Cu₂NiPbS₄ (I4̄, no. 82), uniaxially strained by -0.8% along [001]
functional: PBEsol
mean density of states in a window of roughly ±0.2 eV centred on E_F: 0.661 states/eV per atom

BaSi (Cmcm, no. 63), (001) biaxial strain, ε = +1.5%
functional: PBEsol
mean density of states in a window of roughly ±0.2 eV centred on E_F: 0.380 states/eV per atom
E_strain: 3.257 meV per atom
average in-plane normal stress (+ tensile, − compressive): 1.133 GPa

ordered Ta₀.₂Nb₀.₈N (C2/m, no. 12), under 15 GPa
functional: r2SCAN
mean density of states in a window of roughly ±0.2 eV centred on E_F: 0.340 states/eV per atom

MnCo₂Au (Pmm2, no. 25)
functional: PBE
cell parameter a: 3.000 Å
b: 3.067 Å
lattice parameter c: 5.868 Å
theoretical density: 11.37 g/cm^3
mean nearest-neighbour distance: 2.519 Å

4H-Ge (P6₃/mmc, no. 194), (0001) biaxial strain, ε = +1.2%
functional: HSE06
remark: doubtful: the step to a band edge, which was taken from another method's bands, may not hold here
computed E_gap: 0.00 eV

Mg₃P₂ (Pn3̄m, no. 224)
functional: LDA
volume: 21.4 Å^3/atom
lab value: volume = 20.75 Å³/atom (diffraction)

InAlBN₃ (P3̄m1, no. 164), at the lattice parameters of GaAlBN₃
functional: rVV10
mean density of states in a window of roughly ±0.4 eV centred on E_F: 0.135 states/eV per atom

ordered Mg₀.₈Zn₀.₂O (Immm, no. 71)
functional: PBE+D3
computed E_gap: 3.25 eV

GeBi3SbTe7 (P3m1), +3% biaxial strain in the (0001) plane, other dimensions held
functional: PBE
computed E_gap: 0.34 eV

FePt₃B₄ (Pm, no. 6)
functional: PBEsol
formation energy: -0.06 eV/atom

Bi6TeSe5 (P3m1), -0.5% biaxial strain in the (0001) plane
functional: PBE+D3
volume: 30.7 Å^3/atom

Cs₂HfF₆ (P3̄m1, no. 164)
functional: PET-MAD-S 1.6 (machine-learned potential)
volume: 19.3 Å^3/atom
lab value: volume = 19.65 Å³/atom (diffraction)